First-principles data

[LDA] Ag6InSn [P4/mmm]: heat of formation = -0.04 eV per atom
[PBEsol] ZrTa2TiSi4 [No. 47], under 1.5 GPa pressure: volume per atom = 15.5 Å3/atom
[HSE06@PBE] Zr2SnSiO8 [No. 119], biaxially strained by +2% in the (001) plane: calculated smallest direct gap = 5.101 eV
[LDA (VWN)] TiO2 [No. 225], fixed ZrO2 cell: average electron effective mass = 0.86 m0 [expt.: unstrained TiO2 (anatase, I41/amd): electron mass = 1 m_e (approximate)]
[MACE-MPA-0 (machine-learned potential)] NaSr2OsS6 [Fm-3m], at 3 GPa: volume per atom = 22.5 Å3/atom
[LAK] Sn6PbSi3 [No. 8], fixed Sn6GeSi3 cell: calculated smallest direct gap = 0.388 eV
[r2SCAN] BaCaV2O6 [No. 63]: largest atomic spin magnetic moment = 0.910 μ_B
[HSEsol] Na3GdBr6 [R3]: magnetization M = 0.70 μB per atom
[PBE] La2Co3Al9 [Cmcm]: unit-cell parameter a = 12.95 Å, b = 7.621 Å, lattice parameter c = 9.553 Å
[r2SCAN] β-Bi2O3: volume per atom = 17.3 Å3/atom [expt.: volume = 16.88 Å³/atom (diffraction)]
[PBE] Ni3Cu5In4 [P63/mmc]: largest atomic spin magnetic moment = 0.000 μ_B
[PBE+D3(BJ)] 1T-PtSe2 [P-3m1]: unit-cell parameter a = 3.771 Å, lattice parameter c = 4.818 Å, mass density = 9.878 g/cm3, mean nearest-neighbour (NN) spacing = 2.526 Å, minimum distance from Se to its nearest neighbors = 2.526 Å, longest Se–X distance (X = first-shell neighbor) = 2.526 Å [expt.: a = 3.728, c = 5.081 Å (1T), density = 9.53 g/cm³]
[PBE] SrZrZn4Si4 [P4mm]: mass density = 5.104 g/cm3, mean nearest-neighbour (NN) spacing = 2.579 Å, unit-cell parameter a = 4.138 Å, lattice parameter c = 10.50 Å, mean distance between the Zn site and its first-shell neighbors = 2.501 Å
[HSE06] MoSe2, ultrathin sheet, isotropic in-plane strain of +3%: calculated smallest direct gap = 1.564 eV
[WC] NiAs-type CrTe [No. 194] (remark: not the ground state): density of states within about 0.2 eV of the Fermi energy = 1.259 states/eV per atom, avg. Fermi velocity vF = 2.871 10⁵ m/s, largest atomic spin magnetic moment = 3.110 μ_B [expt.: ordered moment = 2.45 μB (NiAs type, for Cr)]
[Vashishta (force field)] wurtzite InP: volume per atom = 25.8 Å3/atom [expt.: InP (F-43m): volume = 25.03 Å³/atom (diffraction)]
[LDA] Ge2SiN4 [No. 6]: minimum distance from Si to its nearest neighbors = 1.729 Å, longest Si–X distance (X = first-shell neighbor) = 1.775 Å
[rev-vdW-DF2] Sr2Pd2Zn [No. 15] (remark: doubtful: it includes the strain energy of another functional's geometry): heat of formation = -0.58 eV per atom
[PBE] B1 CdO: longitudinal wave speed cL in a polycrystal = 4.894 km s⁻¹, transverse sound velocity vt of the polycrystalline aggregate = 2.402 km s⁻¹, elastic-constant Debye temperature TD = 335.8 K [expt.: Debye temperature = 255 K (NaCl type, 298 K, diffraction, X-ray Debye-Waller factors)]
[LDA] CrMnO4 [No. 65], under 5 GPa pressure: magnetization M = 0.14 μB per atom [expt.: Mn0.5Cr0.5O2 (alloy, orthorhombically distorted rutile, CaCl2 type, Pnnm) at ambient pressure: saturation moment per atom = 0.107 μB]
[MACE-MPA-0 (machine-learned potential)] La2MnN2Cl2 [No. 139] (remark: doubtful: it relaxed to a cell whose proportions differ from the given one's by over 8%; without LO-TO splitting): top zone-centre optical mode = 528 1/cm
[optB88-vdW+U] Ta3VO10 [No. 6], under 5 GPa pressure: harmonic average of the effective mass of holes over crystal directions = 2.610 m0
[PET-OMat-S (machine-learned potential)] Ta2Nb2CN3 [No. 156]: heat of formation = -0.96 eV per atom
[PBE] SnSiO4 [No. 3], under uniaxial strain of -1.5% in the [010] direction: average electron effective mass = 0.47 m0